Simulation summary

When CNb2 (space group P-3m1) is calculated with hybrid DFT (HSE06), the density of states within about 0.4 eV of the Fermi level is 0.278 states/eV per atom. When CGaHf2 (space group R-3m) is calculated with WC, the density of states within about 0.4 eV of the Fermi level is 0.304 states/eV per atom. When AlCu3 (space group Pmmn) is calculated with OFR2, the density of states within about 0.4 eV of the Fermi level is 0.307 states/eV per atom. When CrFeGaRu (space group F-43m) is calculated with optB86b-vdW, the density of states within about 0.4 eV of the Fermi level is 0.870 states/eV per atom, the spin polarisation near the Fermi level is 70.79 % and the largest spin moment on one atom is 1.262 μB. We ran DFT (r2SCAN) on Pt2Pd2Fe3Co3 (space group Pmn21) (2 + 2 superlattice) and found that its density of states within about 0.4 eV of the Fermi level is 0.725 states/eV per atom, its spin polarisation near the Fermi level is -61.86 % and its largest spin moment on one atom is 3.103 μB. We ran SOGGA on Ni4RhTi (space group F-43m) and found that its density of states within about 0.4 eV of the Fermi level is 1.410 states/eV per atom. When Zr6Ga2CN (space group C2/m) (1 + 1 superlattice) is calculated with DFT (PBEsol), the density of states within about 0.4 eV of the Fermi level is 0.641 states/eV per atom. When AlInNd2 (space group P4/mmm) is calculated with PBEsol+SOC, the density of states within about 0.4 eV of the Fermi level is 3.161 states/eV per atom, the largest spin moment on one atom is 3.121 μB and the largest orbital moment on one atom, in size is 2.350 μB. When Nb2Si4TiZr (space group Pm) is calculated with DFT-LDA, the density of states within about 0.4 eV of the Fermi level is 0.519 states/eV per atom. When Ba2Cu3MgSb4 (space group P-4m2) is calculated with DFT-LDA, the density of states within about 0.4 eV of the Fermi level is 0.184 states/eV per atom. We ran MS-PBEl on LuNi2Sb (space group P63/mmc) and found that its density of states within about 0.4 eV of the Fermi level is 0.575 states/eV per atom. We ran DFT (PBEsol) on ScCuSi (space group P63/mmc) and found that its density of states within about 0.4 eV of the Fermi level is 0.496 states/eV per atom. We ran MS-B86bl on TiNbC (space group P3m1) (1 + 1 superlattice) and found that its density of states within about 0.4 eV of the Fermi level is 0.769 states/eV per atom. We ran BEEF-vdW on Cu3Au-type Ir3Zr and found that its density of states within about 0.4 eV of the Fermi level is 0.753 states/eV per atom. When Ta3Sb (space group Pm-3n) is calculated with DFT (r2SCAN), the density of states within about 0.4 eV of the Fermi level is 0.489 states/eV per atom. When As2CuZr2 (space group P63/mmc) is calculated with DFT (PBEsol), the density of states within about 0.4 eV of the Fermi level is 0.506 states/eV per atom. We ran TM on AuCuNi6 (space group P2/m) (1 + 1 superlattice) and found that its density of states within about 0.4 eV of the Fermi level is 1.198 states/eV per atom, its spin polarisation near the Fermi level is -61.46 % and its largest spin moment on one atom is 0.604 μB. We ran DFT (PBEsol) on Hf4IrNi2Zn (space group R-3m) and found that its density of states within about 0.4 eV of the Fermi level is 0.646 states/eV per atom. When Hf3Nb3Si2 (space group R32) (1 + 1 superlattice) is calculated with rSCAN, the density of states within about 0.4 eV of the Fermi level is 1.081 states/eV per atom. When BCrMo (space group P4/mbm) (1 + 1 superlattice) is calculated with DFT-LDA, the density of states within about 0.4 eV of the Fermi level is 0.767 states/eV per atom. We ran DFT (r2SCAN) on Cu4LaLi2P4Y (space group P-3m1) (1 + 1 superlattice) and found that its density of states within about 0.4 eV of the Fermi level is 0.074 states/eV per atom. We ran WC on As2Cu3Y (space group P-3m1) and found that its density of states within about 0.4 eV of the Fermi level is 0.112 states/eV per atom. We ran rSCAN on BaSrZr2As4 (space group P-6m2) (1 + 1 superlattice) and found that its density of states within about 0.4 eV of the Fermi level is 0.173 states/eV per atom. We ran DFT (r2SCAN) on Co6NiPt (space group P4/mmm) (1 + 1 superlattice) and found that its density of states within about 0.4 eV of the Fermi level is 0.865 states/eV per atom, its spin polarisation near the Fermi level is -66.97 % and its largest spin moment on one atom is 2.066 μB. In the lab, Ni0.5Pt0.5 (alloy, Fm-3m) shows an ordered moment of 0.28 μB (for Ni, magnetic diffuse neutron scattering). When L10 NiPt is calculated with DFT (PBEsol), the density of states within about 0.4 eV of the Fermi level is 1.518 states/eV per atom, the spin polarisation near the Fermi level is -32.71 % and the largest spin moment on one atom is 0.683 μB. We ran hybrid DFT (HSE06) on Fe2Ga (space group P-3m1) and found that its density of states within about 0.4 eV of the Fermi level is 0.224 states/eV per atom, its spin polarisation near the Fermi level is 6.86 % and its largest spin moment on one atom is 2.791 μB. We ran DFT-LDA on La2Au8InAg (space group P-4m2) (1 + 1 superlattice) and found that its density of states within about 0.4 eV of the Fermi level is 0.450 states/eV per atom. When MoV8W (space group P4/m) (1 + 1 superlattice) is calculated with WC, the density of states within about 0.4 eV of the Fermi level is 1.348 states/eV per atom. We ran mBEEF on CrRu2Ga2 (space group I4/mmm) and found that its density of states within about 0.4 eV of the Fermi level is 0.486 states/eV per atom, its spin polarisation near the Fermi level is 60.31 % and its largest spin moment on one atom is 2.667 μB. When CoNiPt4 (space group P4/mmm) (1 + 1 superlattice) is calculated with DFT (r2SCAN), the density of states within about 0.4 eV of the Fermi level is 0.856 states/eV per atom, the spin polarisation near the Fermi level is -51.01 %, the largest spin moment on one atom is 2.250 μB and the orbital moment of the most magnetic element is 0.068 μB. When Ir3La2NiP4 (space group P-4m2) is calculated with DFT (PBEsol), the density of states within about 0.4 eV of the Fermi level is 0.551 states/eV per atom. When Pb2Rh (space group Cmce) is calculated with optPBE-vdW, the density of states within about 0.4 eV of the Fermi level is 0.519 states/eV per atom.